With DFT (PBEsol), we obtain for tetragonal Hf$_{4}$MoWPb$_{2}$ in P4/mmm ((100) in-plane biaxial strain of +1%) a volume per atom of 20.1 Å³/atom.
With HSE06 hybrid DFT, we obtain for UReB3 in P63/mmc (+2.4% biaxial strain in the (0001) plane) a volume per atom of 11.5 Å³/atom. Measurements on unstrained UReB3 (P63/mmc) find a volume of 11.40 Å³/atom (diffraction).
Calculations on trigonal TaNbVN$_{3}$ in P3m1 ((0001) in-plane biaxial strain of +1%) with HSE06 hybrid DFT yield a volume per atom of 10.1 Å³/atom.
With DFT (PBEsol), we obtain for trigonal La$_{2}$Al$_{2}$Pb$_{3}$Ge in P3m1 (uniaxial [11-20] strain of +0.8%) a volume per atom of 27.5 Å³/atom.
Calculations on tetragonal TaCdNO2 in P4mm with r2SCAN meta-GGA yield a volume per atom of 13.2 Å³/atom.
Calculations on In5Ga3As8 in Pmm2 with r2SCAN meta-GGA yield a volume per atom of 26.3 Å³/atom.
Calculations on cinnabar (mercury(II) sulfide) ((11-20) in-plane biaxial strain of -0.75%) with r²SCAN+D3(BJ) yield a volume per atom of 23.9 Å³/atom. Measurements on unstrained HgS (P3221) find a volume of 23.55 Å³/atom (diffraction).
With DFT (PBEsol), we obtain for Ga4TaNb3O16 in C2 (-2.4% uniaxial strain along [001]) a volume per atom of 10.5 Å³/atom.
Calculations on UMn2 in Imma with SevenNet-0 (machine-learned potential) yield a volume per atom of 14.3 Å³/atom. As measured, it has a volume of 15.13 Å³/atom (diffraction).
Calculations on tetragonal YNiSi in I4$_{1}$md with DFT (PBEsol) yield a volume per atom of 17.6 Å³/atom.
Calculations on orthorhombic HfNi$_{2}$Ru$_{4}$Zn in Amm2 ((001) in-plane biaxial strain of -0.75%) with r²SCAN+rVV10 yield a volume per atom of 13.4 Å³/atom.
Calculations on TiTa3B4 in Pmm2 (-1.2% uniaxial strain along [001]) with PET-OMat-S (machine-learned potential) yield a volume per atom of 11.1 Å³/atom.
With rev-vdW-DF2, we obtain for triclinic elemental nitrogen in P-1 (uniaxial [010] strain of +1.5%) a volume per atom of 20.5 Å³/atom.
Calculations on stannite Ag$_{2}$ZnSiSe$_{4}$ ((001) in-plane biaxial strain of -1%) with SevenNet-l3i5 (machine-learned potential) yield a volume per atom of 24.8 Å³/atom.
With MACE-MPA-0 (machine-learned potential), we obtain for Mn5NiCo6 in Cmmm a volume per atom of 11.7 Å³/atom.
With DFT (PBEsol), we obtain for cubic copper(I) tetracyanoborate in P-43m ((110) in-plane biaxial strain of -1%) a volume per atom of 15.4 Å³/atom.
With DFT (PBEsol), we obtain for rhombohedral Au$_{3}$PdSn$_{3}$ in R-3 a volume per atom of 22.1 Å³/atom.
With EAM (force field), we obtain for trigonal Ni$_{2}$CuAl$_{3}$ in P3m1 (remark: doubtful: it relaxed to a cell whose proportions differ from the given one's by over 8%) a volume per atom of 14.0 Å³/atom.
With BLYP, we obtain for tetragonal NaHg$_{2}$GaS$_{4}$ in I-42m a volume per atom of 27.0 Å³/atom.
With rev-vdW-DF2, we obtain for trigonal TaMo$_{3}$Se$_{7}$Te in P3m1 a volume per atom of 21.4 Å³/atom.
With MACE-MPA-0 (machine-learned potential), we obtain for rhombohedral Ti$_{3}$V$_{3}$MoNi in R-3 a volume per atom of 14.4 Å³/atom.
With DFT (PBEsol), we obtain for Nb3Co2Mo2 in R-3m a volume per atom of 14.8 Å³/atom.
With r2SCAN meta-GGA, we obtain for Ba2In5Al3 in P-4m2 a volume per atom of 27.5 Å³/atom.
With DFT (PBEsol), we obtain for CoPtSi in P63/mmc a volume per atom of 12.2 Å³/atom.